First-principles data

monoclinic GeInNaSe4 (P2_1/c, monoclinic) by r2SCAN+rVV10 => formation energy from the elements -0.66 eV atom⁻¹
AlC2Hf3 MAX phase by r2SCAN => V/N 15.2 A^3/atom
orthorhombic Al2GeMgN4 (Pmn2_1, orthorhombic) by HSE06 => theoretical minimum direct band gap 4.85 eV
zincblende Sn0.5Ge0.5 by r2SCAN+rVV10 => V/N 28.4 A^3/atom
pyrite-type MgTe2 (Pa-3, cubic) by r2SCAN+rVV10 => density ρ 5.31 g/cm3, E_compound − E_competing phases -30 meV/atom, crystal binding energy relative to isolated atoms 2.99 eV atom⁻¹
Zr3Si2 (P4/mbm), (310) surface by r2SCAN => E_vac − E_F 3.78 eV
L12 Fe3Ni (Pm-3m, cubic), (111) slab by r2SCAN => surface energy γ 2.31 J m-2
rhombohedral CsI2In (R-3m, rhombohedral) by HSE06 => theoretical minimum direct band gap 3.33 eV
Mn3V2O8 (Cmce) by r2SCAN+U, at 300 K with vibrations => V(300 K) from r2SCAN+U including phonons 12.04 A^3/atom; vs lab value: volume 11.99 Å³/atom (diffraction)
zincblende BeO, temperature: 300, mass of: Be, mass: 24.3 by Boltzmann equation in the hybrid HSE06, with Be's mass set to 24.3 => direction-averaged lattice thermal conductivity κ_lat at 300 K from the HSE06 phonon BTE with one element's atomic mass altered 167.99 W/mK, maximum directional κ_lat at T = 300 K from the phonon BTE with HSE06 force constants and an artificial mass for one element 167.99 W/mK, smallest principal value of the HSE06 BTE lattice thermal conductivity tensor at 300 K with the mass of one element artificially altered 167.99 W/mK, ratio of maximum to minimum directional lattice thermal conductivity at 300 K from the Boltzmann transport equation with HSE06 and a modified atomic mass for one element 1.00, average κ_L without isotope scattering at 300 K (HSE06 BTE, one element's mass modified) 168.17 W/mK, mean frequency-normalised phonon broadening at 300 K from HSE06 Boltzmann transport with one element's atomic mass artificially changed 0.30 %
monoclinic Ag2Al2SeTe3 (C2, monoclinic) by HSEsol, of the electrons alone, at long wavelengths => optical anisotropy Δn 0.038, refractive index n 2.647
monoclinic CuGaSTe (Cc, monoclinic) by r2SCANh => theoretical minimum direct band gap 1.60 eV, theoretical energy gap including spin-orbit interaction 1.56 eV, density ρ 5.39 g/cm3, E_compound − E_competing phases 41 meV/atom